Simulation summary

Q: What does vdW-DF3-opt2 give for Si3C (space group Imm2) (-4.5% biaxial strain in the (001) plane)?
A: The density of states within about 0.2 eV of the Fermi level is 0.241 states/eV per atom, the energy relative to the unstrained cell is 39.10 meV/atom and the mean in-plane stress, positive in tension is -8.863 GPa.

Task: estimate the PBEsol+SOC result for TaNb2Au3 (space group P4/mmm, No. 123).
Answer: density of states within about 0.2 eV of the Fermi level 0.804 states/eV per atom

Task: estimate the r2SCAN-L result for TiV (space group Cmmm, No. 65) (on the lattice of TiNb).
Answer: calculated band gap 0.00 eV

Task: estimate the GGA-PBEsol result for TlIn3Br4 (space group Cmmm, No. 65).
Answer: bulk modulus 21 GPa

Task: estimate the HSE result for ordered Al0.5Ga0.5As0.5Sb0.5 (space group Cc, No. 9).
Answer: calculated band gap 1.62 eV

Q: What does r2SCAN+D3(BJ) give for NbCdI4 (space group C2/m, No. 12) (remark: without LO-TO splitting)?
A: The highest zone-center phonon frequency is 207 cm⁻¹.

Task: estimate the r2SCAN+rVV10 result for Cr3Fe3Ir2N2 (space group Fmmm, No. 69) (remark: doubtful: the run may have ended in a false, metastable or unconverged electronic or spin state).
Answer: density of states within about 0.4 eV of the Fermi level 0.824 states/eV per atom, spin polarisation near the Fermi level 8.13 % and largest spin moment on one atom 2.988 μB

Q: What does rVV10 give for V3MoS5Se3 (space group P3m1, No. 156)?
A: The volume is 19.2 Å³ per atom.

Q: What does GGA-PBEsol give for ordered InP0.5As0.25Sb0.25 (space group P3m1, No. 156) (remark: without LO-TO splitting)?
A: The highest zone-center phonon frequency is 309 cm⁻¹.

Q: What does r²SCAN give for ordered Mg0.25Cd0.25Zn0.5Se (space group I-42m, No. 121)?
A: The hole mass (harmonic mean over directions) is 0.351 m_e.

Task: estimate the SCAN result for rhombohedral LaCuO3.
Answer: density of states within about 0.2 eV of the Fermi level 0.258 states/eV per atom

Task: estimate the r²SCAN result for scheelite-type BaWO4 (space group I41/a) (+2.4% shear strain between [110] and [001]) (remark: without LO-TO splitting).
Answer: highest zone-center phonon frequency 938 cm⁻¹
Experiment gives unstrained BaWO4 (scheelite, I41/a) a highest zone-centre phonon of 926 cm⁻¹ (single crystal, 300 K, Raman scattering).

Q: What does mBEEF give for YNiSb (space group P63/mmc, No. 194)?
A: The formation energy is -0.95 eV per atom.

Task: estimate the WC result for CdY3N (space group Pmmm) (remark: doubtful: it includes the strain energy of another functional's geometry).
Answer: formation energy -0.87 eV per atom

Task: estimate the GGA-PBEsol result for MgZn2S3 (space group I-4m2, No. 119) (remark: without LO-TO splitting).
Answer: highest zone-center phonon frequency 386 cm⁻¹

Q: What does HISS give for ZrHfCN (space group I-4m2)?
A: The calculated band gap is 0.00 eV.

Q: What does HSE give for Be2Si2Bi3Sb (space group C2) (remark: doubtful: it includes the strain energy of another functional's geometry)?
A: The formation energy is 0.21 eV per atom.

Task: estimate the LDA result for Hf2GeN (space group P63/mmc, No. 194) (+2.4% biaxial strain in the (0001) plane) (remark: doubtful).
Answer: energy relative to the unstrained cell 10.28 meV/atom

Q: What does HSE give for Rh2O3(II)-type Ga2O3 (+1% biaxial strain in the (010) plane, other dimensions held)?
A: The calculated smallest direct gap is 4.298 eV, the energy relative to the unstrained cell is 3.078 meV/atom and the mean in-plane stress, positive in tension is 5.130 GPa.
As measured, unstrained Ga2O3 (β, C2/m) has a smallest direct gap of 4.9 eV (ARPES).

Q: What does GGA-PBEsol give for Rb2CdGeS4 (space group I-4)?
A: The volume is 27.9 Å³ per atom.

Q: What does GGA-PBEsol give for Na2La4Ta2S11O (space group P1, No. 1) (at 4.5 GPa) (remark: doubtful)?
A: The mean electronic relative permittivity is 9.014 and the long-wavelength refractive index (mean over directions) is 3.002.

Q: What does MACE-MPA-0 (machine-learned potential) give for HfGeO4 (space group Cmmm, No. 65) (remark: without LO-TO splitting)?
A: The highest zone-center phonon frequency is 763 cm⁻¹.

Q: What does PET-MAD-S 1.6 (machine-learned potential) give for ordered Hf0.5Ti0.5Ir3 (space group Fm-3m, No. 225)?
A: The transverse speed of sound in a polycrystal is 3.004 km/s and the elastic Debye temperature is 402.7 K.

Task: estimate the MACE-MPA-0+D3(BJ) (machine-learned potential) result for Be2AuGaSe4 (space group I-42m, No. 121) (remark: without LO-TO splitting).
Answer: highest zone-center phonon frequency 468 cm⁻¹

Task: estimate the GGA-PBEsol result for Ba2Cu2CoO2S2 (space group I4/mmm) (at 12 GPa).
Answer: net magnetic moment 0.19 μB per atom

Task: estimate the r²SCAN result for CsCuS (space group Cmcm, No. 63) (+1.2% uniaxial strain along [010]).
Answer: lowest optical phonon at the zone centre (negative if imaginary) 33.89 cm⁻¹, mean electronic relative permittivity 3.893 and long-wavelength refractive index (mean over directions) 1.973

Q: What does vdW-DF3-opt2 give for WRh3 (space group Pm-3m)?
A: The lowest optical phonon at the zone centre (negative if imaginary) is 96.94 cm⁻¹.

Q: What does MACE-MPA-0 (machine-learned potential) give for Ta2V2CN3 (space group Pm)?
A: The lowest optical phonon at the zone centre (negative if imaginary) is 111.7 cm⁻¹.

Task: estimate the GGA-PBEsol result for thortveitite (Sc2Si2O7).
Answer: shear modulus (Hill average) 72.49 GPa, Young's modulus (Hill average) 190.0 GPa, highest zone-centre vibration of the computed cell 1136 cm⁻¹, Poisson's ratio (Hill average) 0.311, longitudinal speed of sound in a polycrystal 8.828 km/s and transverse speed of sound in a polycrystal 4.626 km/s
Experiment gives it a Young's modulus of 229 GPa (beta (type C), ceramic, 300 K, nanoindentation).

Task: estimate the r²SCAN result for IrAgCu6 (space group P4/mmm, No. 123).
Answer: density of states within about 0.2 eV of the Fermi level 0.456 states/eV per atom

Q: What does PBE0 give for GaAl4As2Bi3 (space group I-4m2) (on the lattice of GaAl4As2Sb3)?
A: The calculated smallest direct gap is 1.556 eV.

Task: estimate the BEEF-vdW result for CsRbSe (space group F-43m, No. 216).
Answer: calculated band gap 1.62 eV